Computed values

PBEsol predicts that ordered Mg0.75Zn0.25Se in I-42m has a lowest optical phonon frequency at Γ (imaginary shown as negative) of 72.10 1/cm, an ε_∞ (isotropic average) of 5.298, an orientationally averaged refractive index in the long-wavelength limit of 2.302 and a birefringence (n_e − n_o) of 0.001. PBEsol predicts that NaLiBe2As2 in P-3m1 has a CBM effective mass of 0.37 mₑ. HSE06 predicts that GaCuRhIr in F-43m has a stiffness matrix element C44 of 128.4 GPa, a VRH Poisson's ratio of 0.315, an aggregate compressional wave velocity V_P of 5.166 km s⁻¹, an isotropic aggregate V_S of 2.682 km s⁻¹ and an elastic Debye temperature θ_D of 378.2 K. HSE06 predicts that BiSrAsO6 in P312 has a calculated bandgap energy of 3.40 eV. MACE-MPA-0 (machine-learned potential) predicts that Ti2InN in R-3m (on the lattice of Hf2InN) has a lowest optical phonon frequency at Γ (imaginary shown as negative) of 59.53 1/cm. r2SCAN gives InCuAuHf in F-43m a stiffness matrix element C44 of 63.54 GPa, a VRH Poisson's ratio of 0.384, an aggregate compressional wave velocity V_P of 3.811 km s⁻¹, an isotropic aggregate V_S of 1.653 km s⁻¹ and an elastic Debye temperature θ_D of 213.4 K. PBEsol predicts that BaSrZn2SiGa in P3m1 has a bulk resistivity at room temperature of 62.7 micro-ohm cm. PET-MAD-S 1.6 (machine-learned potential) predicts that InHCl in I4/mmm has a V/N of 25.4 A^3/atom. HSEsol predicts that Hf2Si in I4/mcm ((001) plane strained biaxially by +2.4%) has a calculated bandgap energy of 0.00 eV. r2SCAN predicts that ordered Ga1.5Al0.5NSb in Cmm2 has an E_form of -0.06 eV atom⁻¹. DD-RSH-CAM gives half-Heusler NiZrGe ((001) plane strained biaxially by -1.5%) a calculated minimum direct energy gap of 0.871 eV. PBEsol predicts that ordered KTe0.5S1.5 in Cc (remark: doubtful) has a CBM effective mass of 0.94 mₑ. r²SCAN+D4 gives In2Ba3As4 in C2/c an E_form of -1.07 eV atom⁻¹. r²SCAN+rVV10 gives Co3Ni2Pt in P4/mmm a V/N of 11.5 A^3/atom. WC predicts that ordered Na0.5Li0.5BeSb in P-3m1 has a CBM effective mass of 0.36 mₑ. LDA predicts that LiCa4B3N6 in Im-3m has a V/N of 12.0 A^3/atom. As measured, LiCa4B3N6 (Im-3m) has a volume of 12.86 Å³/atom (diffraction).